DFT results

Formula  Symmetry  Case  observed  Functional  Remark  Result
CsCuF3(100) slab  P4/mbm, #127  12.9 Å film  -  DFT-r2SCAN  doubtful  surface energy 0.30 J m⁻²
NaLi2Rh3S6  R-3  -  -  rev-vdW-DF2  -  bulk modulus B 74 GPa
AlCNSi  P3m1, #156  -  -  HSEsol  -  computed band gap 4.32 eV
Tl3Yb  -  slab cut parallel to the (111) plane, about 8 Å thick, with Pb for the outermost Tl  -  DFT-r2SCAN  doubtful  average DOS within approximately ±0.2 eV of the Fermi level 0.183 states/eV per atom
Ti4Si3Ge  P2/m  neutral Ge vacancy, 32-atom cell  -  DFT (LDA)  -  average DOS within approximately ±0.4 eV of the Fermi level 0.707 states/eV per atom
MoN6W5  P3m1, #156  Ta_{W} center (site 5 of 5), 1 in 20  -  r²SCAN+SOC  -  average DOS within approximately ±0.4 eV of the Fermi level 0.637 states/eV per atom
Li2O6SiTe  R3, #146  V_{Li}[0] center (6-fold site), 70-atom cell  -  r²SCAN+D3(BJ)  -  net magnetic moment of the simulation cell (spin only) 1 μ_B; largest local spin magnetic moment μ_spin 0.089 μ_B
Sc4IrNiCu2  R-3m  neutral Sc-on-Cu antisite, 32-atom cell, from the pure elements  -  PET-OMAD-S (machine-learned potential)  -  ΔE_f 1.31 eV
ZrMo2O8 (zirconium(IV) molybdate)  P-3m1, #164  Zn_{Mo} center, 16.7% Zn  -  DFT (LDA)  -  computed width of the largest electronic gap close to E_F 2.453 eV; computed gap between the highest occupied and lowest unoccupied levels 0.000 eV
CuNiSr2  R3m, #160  -  -  DFT-r2SCAN  -  cell parameter a 4.190 Å; length of lattice vector c 23.63 Å; theoretical density 4.125 g/cm³; average distance from each atom to its closest neighbor 2.773 Å; minimum nearest-neighbour distance 2.419 Å
Al2Ti  P63/mmc, #194  -  Al2Ti (Cmmm): volume 16.09 Å³/atom (diffraction)  EAM (force field)  -  average volume per atom 16.2 Å3/atom
Mo3S2Te6Ti  P3m1, #156  Bi_{Te} center (site 1 of 6), 1 in 24  -  DFT-r2SCAN  -  average DOS within approximately ±0.4 eV of the Fermi level 0.272 states/eV per atom
As2HfNi(001) slab  Pnma, #62  13.0 Å film  -  DFT-PBEsol  -  surface energy 1.56 J m⁻²
Ca6GePd2  P31m, #157  Pt_{Pd} center, 1 in 6  -  BEEF-vdW  -  average DOS within approximately ±0.4 eV of the Fermi level 0.618 states/eV per atom
Lu4Te3S4  C2/m  -  -  B1WC  -  energy at which optical absorption first reaches 10 per micrometre 2.333 eV; reflectance at 589 nm 28.23 %; refractive index at 589 nm 3.268; k (589 nm) 0.013; refractive index at 193 nm 2.218; k (193 nm) 1.899
ordered Sn0.25Ge0.75Se0.375Te0.625  Pm, #6  Ga_{Ge} center (site 3 of 6), 8.33% Ga  -  AM05  -  computed gap between the highest occupied and lowest unoccupied levels 0.000 eV
ordered LaFeGe0.5Si0.5  P4mm, #99  Sn_{Si} center, 1 in 4  -  DFT-HSE06  -  average DOS within approximately ±0.4 eV of the Fermi level 0.630 states/eV per atom
Ni2SbSn(11-20) slab  P-6m2, #187  7.8 Å film  -  DFT-HSE06  -  average DOS within approximately ±0.2 eV of the Fermi level 0.565 states/eV per atom
CoFeRh2(100) slab  I-4m2, #119  7.3 Å film  -  DFT-HSE06  -  average DOS within approximately ±0.2 eV of the Fermi level 0.440 states/eV per atom; spin polarization P close to the Fermi level -49.58 %; largest local spin magnetic moment μ_spin 3.541 μ_B
AsGa3NSb(010) slab  Cm, #8  7.6 Å film  -  DFT-HSE06  -  conduction band minimum below the vacuum level 3.62 eV
double perovskite InO6SbSr2  -  In_{Sb}[0] center, 40-atom cell  InO6SbSr2 (P21/c): optical gap 4.0 eV (roughly, leaving aside a weak absorption at lower energies, at room temperature, by diffuse reflectance, on a powder)  DFT-HSE06  -  computed width of the largest electronic gap close to E_F 2.835 eV; computed gap between the highest occupied and lowest unoccupied levels 0.399 eV; net magnetic moment of the simulation cell (spin only) 2 μ_B; largest local spin magnetic moment μ_spin 0.260 μ_B
Tl4InI5  Immm  (010) surface, 6.9 Å film  -  r²SCAN+rVV10  -  surface energy 0.15 J m⁻²
CuMg4Pt5(101) slab  P4/mmm, #123  11.6 Å film  -  DFT-PBEsol  -  electron work function 3.93 eV
Al7Ba3Mg2  R-3m, #166  Hg_{Al} center (6-fold site), 1 in 28  -  r²SCAN+SOC  doubtful  substitutional energy -0.33 eV
Al3PtRhRu  Amm2, #38  Rh_{Pt}[0] center, 24-atom cell, from the pure elements  -  DFT-PBEsol  -  ΔE_f -0.16 eV
Cu2GeLaSi  I4mm, #107  Sb_{Si} center, 1 in 5  -  r²SCAN+SOC  doubtful: it includes the strain energy of another functional's geometry  substitutional energy -0.03 eV
ScRuIn  I4mm  -  -  HISS  -  computed direct band gap 1.424 eV
Ag3Au5In6Sn2  Pmm2, #25  V_{In}[0] center (site 2 of 4), 32-atom cell, from the pure elements  -  PET-MAD-S 1.6 (machine-learned potential)  -  ΔE_f 0.79 eV
MgHg2Zn2Se5  I-4m2  -  -  DFT-PBEsol  -  elastic tensor component C13 47.96 GPa; elastic tensor component C33 70.45 GPa; elastic tensor component C44 24.69 GPa; Poisson's ratio (Voigt–Reuss–Hill average) 0.351; polycrystalline longitudinal sound velocity 3.593 km/s; transverse wave speed c_T in a polycrystalline solid 1.723 km/s
RuO2 (ruthenium oxide)  P42/mnm, #136  (100)-oriented surface, 8.9 Å film  -  MACE-MPA-0 (machine-learned potential)  -  surface energy 1.32 J m⁻²
Ge2PdY  C2/m, #12  Au_{Pd} center, 1 in 8  -  DFT-PBEsol  -  substitutional energy 0.90 eV
tetragonal ordered Cs$_{0.75}$Rb$_{0.25}$Br  I4/mmm, #139  K atom occupying a Rb lattice site, 1 in every 5 substituted  -  DFT (LDA)  doubtful: it includes the strain energy of another functional's geometry  substitutional energy 0.11 eV